Computed values

## famatinite Ga0.75Al0.25As, +3% uniaxial strain along [100], other dimensions held
GFN1-xTB (tight binding) results
remark: without LO-TO splitting
highest-frequency Γ mode without LO–TO splitting: 304 cm⁻¹

## RuNiSi2 in P21, -1% uniaxial strain along [001]
DFT (PBEsol) results
remark: without LO-TO splitting
highest-frequency Γ mode without LO–TO splitting: 443 cm⁻¹

## Hf2IrAgSn2 intermetallic in R3m
PET-OMat-S+D3(BJ) (machine-learned potential) results
remark: without LO-TO splitting
highest-frequency Γ mode without LO–TO splitting: 185 cm⁻¹

## CuPt-ordered InGaP2 in R3m
AM05 results
remark: without LO-TO splitting
highest-frequency Γ mode without LO–TO splitting: 351 cm⁻¹
expt.: InGaP2 (alloy, F-43m): highest zone-centre phonon = 372 cm⁻¹ (infrared transmission)

## LaAuAl3 intermetallic in I4mm, at 1.5 GPa
DFT (PBEsol) results
remark: without LO-TO splitting
highest-frequency Γ mode without LO–TO splitting: 358 cm⁻¹

## YNbO4 (yttrium niobate) in I41/a, on the lattice of YVO4
DFT (PBEsol) results
remark: without LO-TO splitting
highest-frequency Γ mode without LO–TO splitting: 815 cm⁻¹
expt.: unstrained YNbO4 (M fergusonite (monoclinic), C2/c): highest zone-centre phonon = 832 cm⁻¹ (Raman-active modes only, Raman spectroscopy)

## ordered Zr0.5Ti0.5N in P4/mmm, at 1.5 GPa
DFT (PBEsol) results
remark: without LO-TO splitting
highest-frequency Γ mode without LO–TO splitting: 585 cm⁻¹

## L10 iron platinum
DFT (PBEsol) results
remark: without LO-TO splitting
highest-frequency Γ mode without LO–TO splitting: 239 cm⁻¹

## TiAl in P4/nmm, -1.5% uniaxial strain along [100], other dimensions held
DFT (PBEsol) results
remark: without LO-TO splitting
highest-frequency Γ mode without LO–TO splitting: 288 cm⁻¹

## Ca2SnO4 (calcium orthostannate) in Pbam, -0.5% uniaxial strain along [001]
PET-MAD-S 1.6+D3(BJ) (machine-learned potential) results
remark: without LO-TO splitting
highest-frequency Γ mode without LO–TO splitting: 614 cm⁻¹

## Ge3Si in P63mc
GFN1-xTB (tight binding) results
remark: without LO-TO splitting
highest-frequency Γ mode without LO–TO splitting: 323 cm⁻¹

## LiLaRu2O6 in P4/mmm
SevenNet-l3i5 (machine-learned potential) results
remark: without LO-TO splitting
highest-frequency Γ mode without LO–TO splitting: 656 cm⁻¹

## WO3 (tungsten trioxide) in Pm-3m, +1% uniaxial strain along [001]
DFT (PBEsol) results
remark: without LO-TO splitting
highest-frequency Γ mode without LO–TO splitting: 580 cm⁻¹

## calcium mercury fluoride (CaHgF3) in R3c
PET-MAD-S 1.6 (machine-learned potential) results
remark: without LO-TO splitting
highest-frequency Γ mode without LO–TO splitting: 416 cm⁻¹

## ruthenium iron silicide (RuFe3Si4) in R3
DFT (PBE) results
remark: without LO-TO splitting
highest-frequency Γ mode without LO–TO splitting: 463 cm⁻¹

## Zn2SiO4 (zinc silicate) in I4/mmm
MACE-MPA-0 (machine-learned potential) results
remark: without LO-TO splitting
highest-frequency Γ mode without LO–TO splitting: 819 cm⁻¹